Computed values

As2O3 in No. 43 by r²SCAN+rVV10, harmonic -> r2SCAN-calculated lowest optical vibrational frequency at Γ (minus sign for imaginary modes) 19 cm⁻¹, frequency of the top phonon branch at Γ at the r2SCAN level, ignoring LO-TO splitting 832 cm⁻¹, lowest r2SCAN phonon frequency at zone-boundary points q = G/2 (negative if imaginary) 11 cm⁻¹, most negative vibrational frequency with the r2SCAN meta-GGA (0 if all frequencies are real) 0 cm⁻¹, phonon cutoff frequency from r2SCAN 836 cm⁻¹, r²SCAN mean phonon frequency 358 cm⁻¹ [lab value: As2O3 (P21/c): highest zone-centre phonon = 814 cm⁻¹ (Raman)]
Rb2Ba2O3 in C2/m by r²SCAN+rVV10 -> heat of formation -2.06 eV per atom
Tl7Ni2F11 in No. 44 by r²SCAN+U -> magnetic moment per atom 0.00 Bohr magnetons per atom
LiZnFe2O4 in No. 119 by r2SCAN -> heat of formation -1.65 eV per atom